As measured, GaAl2N3 (alloy, P63mc) has a band gap of 4.87 eV (film, optical transmittance and reflectance). When GaAl2N3 (Cmc21) is calculated with r2SCAN meta-GGA, the calculated Eg is 3.99 eV.

We ran r2SCAN meta-GGA on BaUS3 (Pnma) and found that its calculated min. direct gap is 0.33 eV.

Experimentally, CuAlS2 (I-42d) has a bulk modulus of 99 GPa (chalcopyrite). We ran r2SCAN+rVV10 on chalcopyrite copper aluminium disulphide and found that its compression modulus is 91 GPa.

We ran r2SCAN meta-GGA on BaNdEuNbO6 (P-1) and found that its calculated density is 6.78 g/cm³ and its E_hull (compound itself excluded from the hull) is 42 meV atom⁻¹.

When ZnInAlS4 (I-4) is calculated with AFQMC on the volume (with the RPA's size correction), the B0 (AFQMC) is 46.9 GPa, the volume from auxiliary-field quantum Monte Carlo is 22.28 Å³/atom and the ΔV/V (AFQMC − DFT) is -1.9 %.

We ran r2SCAN+rVV10 on TiGeTe (Immm) and found that its magnetic moment is 0.00 μ_B/atom.

When Ba2Pb2CuFeO6 (Pnc2) is calculated with r2SCAN+U, the magnetic moment is 0.00 μ_B/atom.

When Sb2AsSe2 (C2/m) is calculated with r2SCAN+rVV10, the magnetic moment is 0.00 μ_B/atom.

We ran HSE06 hybrid DFT on YInO3 (yttrium indate) (Pm-3m) and found that its magnetic moment is 0.00 μ_B/atom.

We ran r2SCAN+rVV10 on CoPtO2 (R-3m) and found that its calculated density is 11.72 g/cm³, its E_hull (compound itself excluded from the hull) is -124 meV atom⁻¹, its atomization energy per atom is 5.32 eV/atom and its density of states at the Fermi energy is 0.10 per eV per atom.

We ran DFT (PBEsol) on VNiAs (Pnma) and found that its ΔHf is -0.47 eV/atom.

When Ba2CdS3 (Pnma) is calculated with HSE06 hybrid DFT, the calculated Eg is 3.16 eV.